First-principles data

compound, space group, case, functional, remark, result, expt.
CsLuTi2O6, Amm2, at 1.5 GPa, DFT (PBEsol), -, volume 12.3 Å³/atom, -
Ir₂CeP₂, P4/nmm, -, MACE-MPA-0 (machine-learned potential), -, formation energy -1.04 eV/atom, -
NbTi₂N₃, Immm, -, DFT (PBEsol), -, volume 9.7 Å³/atom, -
GaAlSc₄N₆, C2/m, +1.6% biaxial strain in the (001) plane, DFT (PBEsol), without LO-TO splitting, highest zone-center phonon frequency 641 cm-1, -
cotunnite-type stannous chloride, -, "+4.5% biaxial strain in the (100) plane, other dimensions held", rev-vdW-DF2, -, computed band gap 2.95 eV, "unstrained SnCl2 (Pnma): band gap 3.9 eV (300 K, diffuse reflectance)"
CdZn₃O₄, Cmm2, -, DFT-LDA, doubtful, density of states within about 0.2 eV of the Fermi level 0.018 states/eV per atom, -
MoSSe, -, free-standing 2D crystal, DFT (PBEsol), doubtful, work function 4.48 eV, -
zinc-blende HfC, F-43m, -, HSE06@PBE, "doubtful: the step to a band edge, which was taken from another method's bands, may not hold here", computed smallest direct gap 0.998 eV, -
SnNbS₄, -, "free-standing 2D crystal, -0.75% uniaxial strain in its plane, at right angles to a shortest lattice vector", RPBE, -, density of states within about 0.2 eV of the Fermi level 0.456 states/eV per atom, -
InGe₂NbO₆, P4/mmm, -, HSE06@PBE, -, computed smallest direct gap 2.870 eV, -
magnesium orthogermanate (Mg₂GeO₄), Fd3̄m, -, rev-vdW-DF2, -, mean electron effective mass 0.33 m_e, -
Zr₂SrBaO₆, P4/mmm, -, DFT (PBE), -, density 5.649 g/cm³; mean distance to the nearest neighbour 2.263 Å; lattice constant a 4.198 Å; lattice constant c 8.396 Å; mean distance from the Zr site to its 6 nearest neighbours 2.099 Å, -
AlIn₂N₃, Immm, on the lattice of Sc2AlN3, mBJ, -, mean electron effective mass 0.23 m_e, -
Al₃PAs₂, P3m1, -, DFT (PBEsol), -, computed band gap 1.24 eV, -
GeSiO₄, C222₁, +1% uniaxial strain along [001], HSE06@PBE, -, computed smallest direct gap 6.144 eV, -
GeSi₁₁, P4̄m2, +2.4% biaxial strain in the (001) plane, r2SCAN meta-GGA, -, volume 20.9 Å³/atom, -
SnZn₄S₆, Cc, -, DFT (PBEsol), -, computed smallest direct gap 1.180 eV, -
AuCa₂N, Fm3̄m, at 10 GPa, r2SCAN meta-GGA, -, volume 16.9 Å³/atom, AuCa2N (Cmcm) at ambient pressure: volume 19.89 Å³/atom (diffraction)
NbTaLi₂As₂Cl₂, P6̄m2, -, PBE+D3(BJ), -, volume 16.3 Å³/atom, -
aluminum nitride (AlN), Fm3̄m, -1.6% biaxial strain in the (111) plane, PET-MAD-S 1.6 (machine-learned potential), -, volume 8.0 Å³/atom, unstrained AlN (P63mc): volume 10.43 Å³/atom (diffraction)
Sr3SiSe, P3m1, -, DFT (PBEsol), -, volume 33.3 Å³/atom, -
Zn3HgSeTe3, R3m, -, Stillinger-Weber (force field), -, lowest optical phonon at the zone centre (negative if imaginary) 34.35 cm⁻¹, -
PbBaAsI, Pmm2, -, revTPSS, doubtful: the gap is so narrow that the bands may be inverted, hole mass (harmonic mean over directions) 0.853 m_e, -
Ta₂MgCaN₄, I4̄m2, -2.25% biaxial strain in the (001) plane, DFT (PBE), -, lattice constant a 4.342 Å; lattice constant c 9.162 Å; density 9.273 g/cm³; mean distance to the nearest neighbour 2.172 Å; shortest distance from Mg to its first shell of neighbours 2.172 Å; longest distance from Mg to its first shell of neighbours 2.330 Å, -